r2SCAN+rVV10 gives Rb2V2O3S2 [C2/m] a K0 of 55 GPa.
DFT-r2SCAN predicts that triclinic CuCr₂O₁₂S₂ [P-1] has a net magnetization of 0.06 Bohr magnetons per atom.
DFT-r2SCAN predicts that tetragonal lead tin sulfide (Pb₆Sn₃S₁₀) [I-4m2] has a net magnetization of 0.00 Bohr magnetons per atom.
r2SCAN+rVV10 gives tetragonal hafnium titanium telluride (HfTiTe) [P4/nmm] a formation energy of -0.56 eV per atom.
DFT-r2SCAN gives AgAc2O4 [I4/mmm] a theoretical energy gap of 0.00 eV.
r2SCAN+D4 gives rhombohedral lutetium bismuth telluride (LuBiTe₃) [R3m] an atomic volume of 34.0 Å³ per atom.
DFT-r2SCAN gives hexagonal Na-Li-Pd compound Na₂LiPd₃ [P6₃/mmc] a net magnetization of 0.00 Bohr magnetons per atom.
r2SCAN+rVV10 predicts that WNBr3 [P21/m] has a formation energy of -0.55 eV per atom.
DFT-PBE predicts that orthorhombic Ga₂Zr₄As₃S₃ [Cmm2] has a formation energy of -1.11 eV per atom.
DFT-r2SCAN gives K2PtCl6-type potassium hexahydridosilicate a formation energy of -0.25 eV per atom.
DFT-r2SCAN gives orthorhombic barium pentafluoroaluminate (BaAlF₅) [Immm] a formation energy of -3.98 eV per atom.
r2SCAN+D4 predicts that orthorhombic Si₂H₅Cl [Cmc2₁] has a net magnetization of 0.00 Bohr magnetons per atom.
DFT-r2SCAN gives rhombohedral Sc-Ni-Be compound Sc₂Ni₃Be₁₄ [R-3m] a mass per unit volume of 3.46 g/cm3, a decomposition energy ΔEd (compound minus competing phases) of 5 meV/atom, an atomization energy per atom of 4.25 eV per atom and a density of states at the Fermi energy of 0.30 per eV per atom.
PET-MAD predicts that monoclinic strontium scandium niobium oxide (Sr₂ScNbO₆) [P2₁/c] (temperature: 1600) has a linear thermal expansivity α averaged over 300–1600 K in MD with a foundation potential of 12.2 ×10⁻⁶ K⁻¹.
DFT-r2SCAN gives Cd2SnBi2 [P-3m1] a mass per unit volume of 6.96 g/cm3, a decomposition energy ΔEd (compound minus competing phases) of 70 meV/atom, an atomization energy per atom of 1.92 eV per atom and a density of states at the Fermi energy of 0.18 per eV per atom.
DFT-HSE06 gives Tl2SrO4 [Pnma] a theoretical minimum direct band gap of 1.23 eV, a mass per unit volume of 9.25 g/cm3 and a decomposition energy ΔEd (compound minus competing phases) of -19 meV/atom.
DFT-r2SCAN gives LuHf2TaO8 [P2/c] a net magnetization of 0.00 Bohr magnetons per atom.
r2SCAN+rVV10 gives trigonal Sc₂OCl [P-3m1] a mass per unit volume of 3.58 g/cm3, a decomposition energy ΔEd (compound minus competing phases) of 76 meV/atom, an atomization energy per atom of 5.58 eV per atom and a density of states at the Fermi energy of 0.38 per eV per atom.
r2SCAN+rVV10 gives rock salt nickel oxide a K0 of 224 GPa. Experimentally, it has a bulk modulus of 195 GPa (bunsenite, adiabatic, compression data refitted with Birch-Murnaghan equation).
HSE06 with spin-orbit coupling gives Hg3AsSe4Br [P63mc] an energy gap Eg from the HSE06 hybrid functional with spin–orbit interaction of 2.01 eV, a VBM spin splitting (HSE06) of 73 meV, a HSE06 spin splitting at the conduction band minimum of 1 meV, a valley splitting at the valence band maximum (HSE06) of 73 meV and an Eg^dir − Eg (HSE06+SOC) of 0.15 eV. In the lab, it shows an optical gap of 2.1 eV (taken as an indirect gap, at an unstated temperature, from a Tauc plot of absorption, on a single crystal).
r2SCAN+rVV10 gives tetragonal iron(II) oxide (FeO) [P4/nmm] a formation energy of -1.28 eV per atom. When FeO (wüstite, Fm-3m) is measured, the formation enthalpy is -272 kJ/mol (298.15 K, actual composition about Fe0.95O).
DFT-r2SCAN gives tetragonal NH₄SnI₅ [P-42m] an electronic contribution to the dielectric constant from r2SCAN of 4.36.
r2SCAN+rVV10 gives Cs3LiAg2Bi2 [C2/m] a theoretical minimum direct band gap of 1.48 eV.
DFT-PBE predicts that cubic lanthanum cobalt germanide (LaCoGe) [P2₁3] has a mass per unit volume of 7.14 g/cm3, an atomization energy per atom of 4.90 eV per atom and a density of states at the Fermi energy of 0.43 per eV per atom.
r2SCAN+U fit to orders gives Mg2MnWO6 [R3] (transition: Néel) a molecular-field Néel point (fit to ordered spin states) of 7 K, a Weiss constant from a fit to ordered spin states of -13 K, a magnon bandwidth from energy mapping of 1 meV and a spin-wave velocity (total-energy mapping) of 0.7 km/s.
DFT-HSE06 gives ZrCl3 [C2/m] a theoretical energy gap of 1.18 eV.
DFT-HSE06 predicts that trigonal Bi₂Ge₂Po₂Te₃ [P3m1] has a theoretical minimum direct band gap of 0.55 eV.
r2SCAN+D3 gives monoclinic EuTeS₃ [P2₁/m] a net magnetization of 1.38 Bohr magnetons per atom.
DFT-r2SCAN predicts that tetragonal bismuth sulfoiodide (BiSI) [I4/m] has a formation energy of -0.45 eV per atom. In experiments on BiSI (Pnma), the formation enthalpy is -116.3 kJ/mol (powder, 298 K, decomposition pressure measurements).
HSE06+D3 gives orthorhombic PdSeS [P2₁2₁2₁] a formation energy of -0.37 eV per atom.
DFT-r2SCAN gives orthorhombic Gd-Pd-Al compound GdPdAl [Pnma] a net magnetization of 0.00 Bohr magnetons per atom.
DFT-r2SCAN gives monoclinic lithium barium niobium nitride (Li₃Ba₂NbN₄) [C2/c] a net magnetization of 0.00 Bohr magnetons per atom.